At the r2SCAN meta-GGA level, Ba₃NiS₅ (No. 176) shows a ρ_calc of 4.60 g/cc, a ΔE vs. competing phases of 90 meV/atom and a cohesive energy (E_coh) of 4.51 eV atom⁻¹.
At the r2SCAN meta-GGA level, Co₃O₈V₃ (No. 166) shows a volume of 10.2 A^3/atom.
According to r2SCAN meta-GGA, LaPtSi (No. 198) has a ρ_calc of 8.94 g/cc, a ΔE vs. competing phases of -75 meV/atom, a cohesive energy (E_coh) of 6.00 eV atom⁻¹ and a DOS at the Fermi level of 0.46 per eV per atom.
According to r2SCAN meta-GGA, AgLuS₂ (No. 166) has a net spin moment of 0.00 μB per atom.
According to DFT-LDA, Hf₇N₄O₈ (No. 1) (compare: mixture) has a calculated Kohn–Sham gap in the local-density approximation (LDA) of 3.15 eV.
At the DFT (PBE) level, delafossite CuO₂Rh (No. 166) shows a volume of 12.0 A^3/atom. As measured, CuO2Rh (R-3m) has a volume of 11.71 Å³/atom (diffraction).
At the r²SCAN+rVV10 level, Ba₂Mn₃O₂Sb₂ (No. 139) shows a formation energy of -1.52 eV atom⁻¹.
According to HSE06+D3, Cu₃Te₂Ti (No. 166) has a formation energy of -0.18 eV atom⁻¹.